Computed values

compound  space group  system  measured  method  remark  result
NaBa2TlI6  R3, no. 146  -  -  PET-MAD-S 1.6 (machine-learned potential)  -  bulk modulus 13 GPa
In3GaN3Sb  R3m, no. 160  -  -  PBEsol  -  elastic constant C33 157.9 GPa; elastic constant C44 24.73 GPa; Poisson's ratio (Hill average) 0.346; longitudinal speed of sound in a polycrystal 4.596 km/s; transverse speed of sound in a polycrystal 2.232 km/s; elastic Debye temperature 284.0 K
ilmenite-type MgGeO3  -  uniaxial [0001] strain of +1%, laterally clamped  unstrained MgGeO3 (Pbca): optical gap 5.68 eV (polycrystal, 295 K, diffuse reflectance)  PBEsol  -  calculated smallest direct gap 4.011 eV
CuGa3P2Se2  P-4m2, no. 115  -  -  AM05  -  volume 20.9 Å³ per atom
ordered Rb2PdSe1.5S0.5  Cm, no. 8  -  -  PBEsol  doubtful  mean electronic relative permittivity 6.287; long-wavelength refractive index (mean over directions) 2.507
ordered ZnS0.75Te0.25  P3m1, no. 156  -  -  PET-OMAD-S (machine-learned potential)  without LO-TO splitting  top optical phonon 335 cm⁻¹
hcp Ir  P6_3/mmc, no. 194  -  Ir (Fm-3m): volume 14.15 Å³/atom (diffraction)  PBEsol  -  volume 14.1 Å³ per atom
ScZr4Mg  Cmmm, no. 65  -  -  r²SCAN  -  energy of formation 0.04 eV per atom
KLu2NbO6  C2/m  -  -  LDA  -  calculated smallest direct gap 3.301 eV
ZrZn2Ga  P4/mmm  -  -  HSE06  doubtful: it includes the strain energy of another functional's geometry  energy of formation -0.47 eV per atom
GeSi2  P-3m1, no. 164  under 1.5 GPa  -  vdW-DF3-opt2  -  calculated smallest direct gap 1.165 eV
Ta4CoSi  I422, no. 97  -  -  r²SCAN  -  resistivity at 300 K 78.5 μΩ cm